DFT results

Au₃Sc₄Sn [R3̄m, #166] | DFT-LDA | density of states within about 0.4 eV of the Fermi level 0.854 states/eV per atom
P₂SSc₆Te₃ [P1̄, #2], N_P center, 1-in-6 replacement | GGA-PBEsol | substitution energy 0.27 eV
B₂CS₃Zr₆ [P1̄, #2], Se_S center (site 1 of 2), 1-in-9 replacement | HSE | density of states within about 0.4 eV of the Fermi level 0.264 states/eV per atom
zincblende gallium mononitride [F4̄3m, #216], V_Ga⁰ center, 32-atom supercell, Ga-rich conditions | DFT-LDA (remark: doubtful: it includes the strain energy of another functional's geometry) | defect formation energy 8.23 eV
AuLa₂Pt₄Sn₃ [P4̄m2, #115], Hᵢ⁰ center, supercell size: 30 atoms, reference: pure elements | GGA-PBEsol | defect formation energy -0.11 eV
Cd₃Hg₂MgTe₆ [P1, #1], Ga_Hg center (site 1 of 2), 1-in-4 replacement | SevenNet-0 (machine-learned potential) | substitution energy -0.30 eV
Ba₂Cu₂HfS₅ [C2/m, #12] | r²SCAN | hole mass (harmonic mean over directions) 0.627 m_e
AlMgPt [Pnma, #62], V_Mg⁰ center, 24 atoms/cell | HSE | density of states within about 0.4 eV of the Fermi level 0.308 states/eV per atom
MnS₄Sn [P2/m, #10] | rVV10 | volume 20.7 Å³/atom
AuC₂Hf₄S [P6̄m2, #187], V_S⁰ center, supercell size: 32 atoms, reference: pure elements | r²SCAN (remark: doubtful: it includes the strain energy of another functional's geometry) | defect formation energy 4.28 eV
Pt2B [P63/mmc], S substituting for B, 1 in 8 | r²SCAN | density of states within about 0.4 eV of the Fermi level 0.413 states/eV per atom
Au₅Ba [P6/mmm, #191] | r²SCAN | volume 23.2 Å³/atom; vs measured: volume = 21.23 Å³/atom (diffraction)
Se₄VZr [P2₁, #4] | HSEsol | computed band gap 0.00 eV
Ge₆Ir₇Mn₄ [Im3̄m, #229], Mg_Mn center, 1-in-8 replacement | r²SCAN (remark: not the ground state) | density of states within about 0.4 eV of the Fermi level 0.423 states/eV per atom | spin polarisation near the Fermi level 27.46 % | net spin moment of the cell 32.37 μB | largest spin moment on one atom 4.255 μB
Ga₂InTe₃, V_Te⁰ center (site 2 of 6) in a sheet, 36 atoms/cell | GGA-PBEsol (remark: doubtful) | ionization energy 5.12 eV
Th2N2Se [P-3m1], (11-20) surface, 4.0 Å film | r2SCAN+SOC | electron affinity 2.45 eV
Bi₃Se₃Te [P2₁/m, #11], (010)-oriented surface, film 8.1 angstroms in thickness | HSE | ionization energy 5.06 eV
TaWO4 [Pmn21], (100) surface, 8.3 Å film | r²SCAN | density of states within about 0.2 eV of the Fermi level 0.226 states/eV per atom
Cu3TaS3Te [R3m] | HSEsol | computed widest gap near the Fermi level 2.397 eV | computed gap between filled and empty levels 2.397 eV
H₂KO₂P [C2/c, #15], V_H⁰ center, 24 atoms/cell | GGA-PBEsol | net spin moment of the cell 1 μB
CuInS₂ (copper indium disulfide) [R3m, #160], (112̄0)-oriented surface, film 3.9 angstroms in thickness | HSE | computed smallest direct gap 2.499 eV; vs measured: bulk CuInS2 (tetragonal, I-42d): band gap = 1.5 eV (direct)
C₃CoN₃Sr₃ [P6₃/m, #176], (0001)-oriented surface, film 5.3 angstroms in thickness | N12-SX | ionization energy 2.25 eV
wolframite-type scandium orthotantalate [P2/c, #13] | r²SCAN | lattice constant a 4.816 Å | lattice constant b 5.703 Å | lattice constant c 5.125 Å | density 6.842 g/cm³ | mean distance to the nearest neighbour 1.957 Å | β of the conventional cell 91.43 °
Sr2PbO4-type dicadmium stannate | HSE | energy of formation -1.35 eV/atom
TaWN [P4/nmm] | SCAN+rVV10 | density of states within about 0.4 eV of the Fermi level 0.261 states/eV per atom
La₄N₄PdPt [Cmmm, #65] | r²SCAN | density 8.495 g/cm³ | mean distance to the nearest neighbour 2.217 Å | lattice constant a 5.276 Å | lattice constant b 12.82 Å | lattice constant c 5.277 Å | mean distance from Pt to its 2 nearest neighbours 2.106 Å
LaInO [P4/nmm] | GGA-PBEsol | volume 23.0 Å³/atom
Cs₂S₃TeY₂ [P3m1, #156], (112̄0)-oriented surface, film 8.3 angstroms in thickness | r²SCAN | computed smallest direct gap 2.335 eV
Ag₂Ga₂Se₃Te [C2, #5], Sb_Se center (site 1 of 2), 1-in-12 replacement | DFT-LDA (remark: doubtful: it includes the strain energy of another functional's geometry) | substitution energy 1.40 eV
C₂N₂NbTa₃ [P6̄m2, #187], Ta_Nb⁰ center, supercell size: 32 atoms, reference: pure elements | PET-OMat-S (machine-learned potential) | defect formation energy -0.19 eV
CaTi2O4-type magnesium chromite, V_O⁰ center (next to 4 Cr), 42 atoms/cell | HSE12s (remark: not the ground state) | computed widest gap near the Fermi level 1.853 eV | computed gap between filled and empty levels 1.853 eV | net spin moment of the cell 36 μB | largest spin moment on one atom 2.909 μB; vs measured: MgCr2O4 (Fd-3m): band gap = 3.1 eV (nanostructure)
Pd2Te2SeS [P21], neutral S-on-Te antisite (site 1 of 2), 24-atom cell | r2SCAN+rVV10 | mean outward shift of the defect site's first shell of neighbours -0.100 Å | largest shift of a host atom 0.168 Å